| formula | space group | system | functional | remark | result | experiment |
|---|---|---|---|---|---|---|
| InSn$_2$Te$_3$ | P$\bar{3}$m1, no. 164 | - | r2SCAN+rVV10, from the Fermi surface | - | directionally averaged Drude plasma energy 3.85 eV | - |
| ScMg3Pt4 | Pmma | - | r2SCAN | - | calculated VBM–CBM gap 0.00 eV | - |
| chalcopyrite MgSnAs2 | I-42d | - | r2SCAN+rVV10 | - | aa component of the lattice thermal conductivity tensor at 300 K (BTE with r2SCAN force constants) 12.90 W/mK; lattice thermal conductivity along the b axis at 300 K (BTE, r2SCAN) 12.90 W/mK; lattice thermal conductivity κ$_L$ in the c direction at 300 K from the phonon BTE with the r2SCAN functional 13.43 W/mK; thermal-conductivity-weighted median phonon mean free path at 300 K from r2SCAN BTE calculations 281.9 nm; isotropic average of the lattice thermal conductivity tensor at 300 K without isotopic disorder (phonon Boltzmann equation, r2SCAN meta-GGA) 13.33 W/mK; 4ph scattering rate Γ$_{4ph}$ normalised by the total rate for heat-carrying modes at 300 K (BTE with r2SCAN force constants) 10.7 % | - |
| Ag$_2$BeSiTe$_4$ | I$\bar{4}$, no. 82 | (110) facet | r2SCAN+rVV10 | - | surface energy γ 0.56 J/m^2 | - |
| As$_2$Te$_2$Se | R$\bar{3}$m, no. 166 | - | r2SCAN+D4 | without LO-TO splitting | highest Γ-point phonon frequency 224 cm⁻¹ | - |
| TaPt$_2$ | Cmcm, no. 63 | - | G0W0 from r2SCAN | - | inelastic lifetime τ of 2 eV electrons in the G0W0 approximation 9.8 fs; mean free path for inelastic scattering of 2 eV electrons at the G0W0 level 3.6 nm; mean free path for inelastic scattering of 5 eV electrons at the G0W0 level 1.59 nm; hot-hole lifetime at 2 eV (G0W0) 9.2 fs; inelastic scattering length of holes at 2 eV in the G0W0 approximation 2.3 nm | - |
| CrTeBr | Pmmn, no. 59 | (001) facet | r2SCAN+rVV10 | - | surface energy γ 0.14 J/m^2 | - |
| Mg2InPN4 | Pmn21 | - | r2SCAN | - | density 4.38 g/cc; ΔE vs. competing phases 8 meV per atom; crystal binding energy relative to isolated atoms 4.41 eV atom⁻¹ | - |
| Ni3ZnB2(11-2) | C2/m, No. 12 | no spin | r2SCAN | - | surface energy γ 1.97 J/m^2 | - |
| Ag$_2$CuAsS$_4$ | I$\bar{4}$, no. 82 | - | HSE06 | - | calculated VBM–CBM gap 1.34 eV | - |
| SrZn$_2$O$_3$ | Cmc2$_1$, no. 36 | - | r2SCAN with the gap of HSE06, with independent particles | - | maximum principal long-wavelength index of refraction 1.87; Wemple–DiDomenico oscillator energy 8.4 eV | - |
| GdScO$_3$ | Pnma, no. 62 | - | r2SCAN | - | highest Γ-point phonon frequency without LO–TO splitting 663 cm⁻¹; relative contribution of the strongest band to the total infrared intensity 13 %; IR intensity of the strongest mode 687 km/mol per formula unit; volume-normalised total infrared band strength 84.47 km/mol per Å³ | highest zone-centre phonon 669 cm⁻¹ (single crystal, polarized Raman scattering at room temperature) |